Calculated properties

* monoclinic lithium metatitanate (C2/c), (001) plane strained biaxially by -2.4%, remaining dimensions unchanged: DFT-PBE electron effective mass 0.97 m_e
* hexagonal sodium selenide (P6_3/mmc), constrained to the Na2S lattice: DFT-HSE06 calculated smallest direct gap 2.440 eV
* matlockite-type BaFCl: DFT-PBE volume 24.0 Å³/atom [expt.: volume = 23.25 Å³/atom (diffraction)]
* orthorhombic PbHg2ZnTe4 (lead mercury zinc telluride) (Pmm2), (001) plane strained biaxially by +1%, remaining dimensions unchanged: DFT-PBE energy relative to the unstrained cell 1.536 meV/atom, mean in-plane stress, positive in tension 0.631 GPa
* tetragonal ordered Zr0.5Ti0.5S2 (I-4m2): DFT-PBE volume 22.3 Å³/atom
* indium(III) telluride, two-dimensional structure, in-plane εxx = εyy = -2%: PBE+D2 density of states within about 0.2 eV of the Fermi level 0.392 states/eV per atom
* orthorhombic Ag-Cu-Ni-Sn compound Ag3Cu2NiSn2 (Pmm2), biaxially strained by -2.25% in the (001) plane: MACE-MPA-0 (machine-learned potential) volume 16.6 Å³/atom
* trigonal Ga2AlN3 (gallium aluminum nitride) (P3m1), -3% [11-20] uniaxial strain, lateral dimensions fixed: HSE06@PBE calculated smallest direct gap 3.742 eV [expt.: Ga2AlN3 (alloy, P63mc): band gap = 4.09 eV (film, photoluminescence peak)]
* Pb4HgSeTe4 (R3m): GFN1-xTB (tight binding) (remark: without LO-TO splitting) highest zone-center phonon 180 cm-1
* orthorhombic Fe-Pt-Ni compound FePtNi2 (Pmma), biaxially strained by -1.5% in the (100) plane: PET-OMat-S (machine-learned potential) energy relative to the unstrained cell 6.361 meV/atom, mean in-plane stress, positive in tension -5.338 GPa
* BiS2 (C2/m): DFT-PBEsol shortest distance from S to its first shell of neighbours 2.054 Å, longest distance from S to its first shell of neighbours 2.817 Å
* tetragonal YLuAl2O6 (yttrium lutetium aluminum oxide) (I-42m): DFT-r2SCAN electron effective mass 0.67 m_e
* PtSnS2Se2, two-dimensional structure: DFT-r2SCAN ionization potential 5.78 eV
* hexagonal ordered LaNi4In0.5Ga0.5 (P-6m2): DFT-PBE (remark: doubtful: the average over energy may be far from the value at the Fermi level itself, and can even change the other way) density of states within about 0.4 eV of the Fermi level 0.710 states/eV per atom
* tetragonal Fe-Co-Ni compound Fe4Co5Ni (P4/mmm): PET-OMat-S (machine-learned potential) formation energy -0.02 eV/atom
* beta-tellurium trioxide, 15 GPa: PBE+D3(BJ) lowest optical phonon at the zone centre (negative if imaginary) 168.7 cm⁻¹
* cubic niobium diselenide (Pa-3), 3 GPa: SevenNet-l3i5 (machine-learned potential) volume 22.0 Å³/atom [expt.: NbSe2 (P-6m2) at ambient pressure: volume = 21.56 Å³/atom (diffraction)]
* tetragonal Sr2PH (P4/mmm), constrained to the Sr2AsH lattice: PET-MAD-S 1.6 (machine-learned potential) shear modulus (Hill average) 24.90 GPa, Young's modulus (Hill average) 60.05 GPa, elastic constant C11 75.57 GPa, elastic constant C12 28.07 GPa, elastic constant C13 3.47 GPa, elastic constant C33 85.90 GPa
* TaZrCN (P3m1), -2.4% uniaxial strain along [1-100]: DFT-PBEsol calculated band gap 0.00 eV
* monoclinic zirconium tetrachloride (P2/c), 3 GPa: DFT (LDA) electron effective mass 1.21 m_e
* rhombohedral YGaN2 (yttrium gallium nitride) (R-3m): TPSS elastic constant C44 57.10 GPa
* GaP (Pa-3): RPBE formation energy -0.23 eV/atom [expt.: GaP (sphalerite, F-43m): formation enthalpy = -24.4 kcal/mol (298 K, dissociation pressure)]
* monoclinic ZrGeSiO6 (P2): DFT-r2SCAN density 2.919 g/cm³, mean distance to the nearest neighbour 1.693 Å, lattice constant a 5.313 Å, lattice constant b 6.124 Å, lattice constant c 5.652 Å, β of the conventional cell 117.0 °
* monoclinic ScAgI4 (scandium silver iodide) (P2/m): PBE+D3(BJ) bulk modulus 17 GPa